Calculated properties

Calculations on tin(IV) sulfide (space group R-3m, rhombohedral) (+3% [1-100] uniaxial strain) with rVV10 (remark: without LO-TO splitting) yield a highest optical phonon frequency at Γ of 322 cm-1. In experiments on unstrained SnS2 (P-3m1), the highest zone-centre phonon is 339 cm⁻¹ (single crystal, room-temperature far-infrared reflectivity).
With DFT-PBEsol, we obtain for Ta5Mn (space group P4/mmm, tetragonal) a wavenumber of the lowest-lying optical phonon at the Brillouin zone centre (negative if imaginary) of 63.42 cm-1.
Calculations on Ti2AlN MAX phase with PBEsol+DMFT yield a largest persistent d-electron local moment in the paramagnet of 0.065 Bohr magnetons, a maximum equal-time d-shell moment of 1.553 Bohr magnetons and a ratio of the quasiparticle effective mass to the band mass of 1.167.
With DFT-r2SCAN, we obtain for GaBAs2 (space group R3m) (+1% biaxial strain in the (10-10) plane) an average volume per atom of 18 Å³ per atom.
With DFT (LDA), we obtain for MgZnO2 (space group I4_1/amd, tetragonal) (pressurized to 2.5 GPa) an average volume per atom of 9 Å³ per atom.
Calculations on LiMoOsAl (space group F-43m) with DFT-PBEsol yield a formation enthalpy of -0.3 eV/atom.
With DFT-HSE06, we obtain for KAgZrF6 (space group P312) (at 10 GPa) an average volume per atom of 15 Å³ per atom.
With DFT-PBEsol, we obtain for PbMoSe4 (space group I4_1/a, tetragonal) an average volume per atom of 27 Å³ per atom.
Calculations on CaSn2S3 (space group P-3m1, trigonal) with DFT-HSE06 yield a formation enthalpy of -1.0 eV/atom.
Calculations on GaAsSSe3 (space group P1) with DFT-PBEsol (remark: without LO-TO splitting) yield a highest optical phonon frequency at Γ of 371 cm-1.
With DFT-r2SCAN, we obtain for Ge3C (space group P-4m2, tetragonal) a ρ of 5.630 g/cm^3, an average nearest-neighbor distance ⟨dNN⟩ of 2.168 Å, an a of 3.605 Å, a lattice parameter c of 5.217 Å and a ⟨dNN⟩ (C site, 4-fold coordination) of 2.103 Å.
With HISS, we obtain for NbAg4 (space group I4/m, tetragonal) (remark: without LO-TO splitting) a highest optical phonon frequency at Γ of 182 cm-1.
Calculations on Ge4SnSSe4 (space group R3m) (+2.25% uniaxial strain along [1-100]) with DFT-r2SCAN yield a wavenumber of the lowest-lying optical phonon at the Brillouin zone centre (negative if imaginary) of 34.05 cm-1.
With DFT-PBEsol, we obtain for Ca4CdTe5 (space group I4/mmm) (remark: doubtful) an average high-frequency dielectric constant of 8.865 and a polarization-averaged long-wavelength refractive index of 2.977.
With DFT (LDA), we obtain for Sn3AsO4F3 (space group R3, rhombohedral) an average electron effective mass of 1.08 mₑ.
With DFT-PBEsol, we obtain for FeGa2Te4 (space group P-42m, tetragonal) (-3.6% [001] uniaxial strain) (remark: not the ground state) a wavenumber of the lowest-lying optical phonon at the Brillouin zone centre (negative if imaginary) of 51.06 cm-1.
Calculations on ZnHgTe2 (space group P3m1) with PET-OMAD-S (machine-learned potential) yield an average volume per atom of 31 Å³ per atom.
Calculations on K2Pd3Se4 (space group Fmmm, orthorhombic) with DFT-r2SCAN yield a formation enthalpy of -0.8 eV/atom.
Calculations on CeIr (space group P6_3/mmc, hexagonal) with DFT-HSE06 (remark: without LO-TO splitting) yield a highest optical phonon frequency at Γ of 181 cm-1.
With DFT-PBEsol, we obtain for Mg2HgSSe2 (space group P3m1, trigonal) an average volume per atom of 26 Å³ per atom.
With SCAN, we obtain for Nb3Pd (space group Pm-3n, cubic) (remark: doubtful: it includes the strain energy of another functional's geometry) a formation enthalpy of -0.2 eV/atom.
Calculations on nickel gallium sulfide (space group I-4, tetragonal) with MACE-MPA-0 (machine-learned potential) yield an elastic stiffness constant C44 of 25.29 GPa, a Poisson's ratio (Hill) of 0.298, an isotropic aggregate VP of 4.004 km/s, a speed of sound (shear waves, polycrystal) of 2.147 km/s and a Debye temperature derived from elastic moduli of 261.2 K.
Calculations on wurtzite gallium(III) nitride (space group P6_3mc, hexagonal) (+1% equibiaxial strain in (10-10)) with DFT-PBEsol yield a wavenumber of the lowest-lying optical phonon at the Brillouin zone centre (negative if imaginary) of 136.0 cm-1, an average high-frequency dielectric constant of 5.992 and a polarization-averaged long-wavelength refractive index of 2.448. Measurements on unstrained GaN (P63mc) find a refractive index of 2.5 (298 K). Measurements on unstrained GaN (hexagonal, P63mc) find an electronic permittivity of 5.35 (298 K).
Calculations on RuCo2Ag (space group P3m1) with LAK (remark: doubtful: it includes the strain energy of another functional's geometry) yield a formation enthalpy of 0.3 eV/atom.
With DFT-HSE06, we obtain for HfTaSi2O7 (space group C2, monoclinic) a formation enthalpy of -2.7 eV/atom.
Calculations on half-Heusler CuMgSb with DFT-PBEsol (remark: doubtful) yield a density of states within about 0.4 eV of the Fermi energy of 0.134 states/eV per atom.
Calculations on ScMo5 (space group C2/m, monoclinic) (pressurized to 3 GPa) with DFT-r2SCAN yield an a of 10.11 Å, a lattice parameter b of 3.165 Å, a lattice parameter c of 6.335 Å, a ρ of 9.069 g/cm^3, an average nearest-neighbor distance ⟨dNN⟩ of 2.699 Å and a minimum distance from Sc to its nearest neighbors of 2.809 Å.
With DFT-PBEsol, we obtain for open-framework silicon (Si24) (+1.6% [010] uniaxial strain) an average volume per atom of 22 Å³ per atom. As measured, unstrained Si (Fd-3m) has a volume of 20.02 Å³/atom (300 K, diffraction).
With DFT-HSE06, we obtain for L12-ordered Au3Cu an average electron speed at the Fermi level of 9.668 10⁵ m/s.
With DFT (LDA), we obtain for YScS2 (space group P4/mmm) an average volume per atom of 18 Å³ per atom.
With DFT-PBEsol, we obtain for Zn8SeTe7 (space group P-4m2) (remark: without LO-TO splitting) a highest optical phonon frequency at Γ of 198 cm-1.
With r²SCAN+D3(BJ), we obtain for Cs2AuCl (space group R-3m, rhombohedral) a computed minimum direct band gap of 3.483 eV.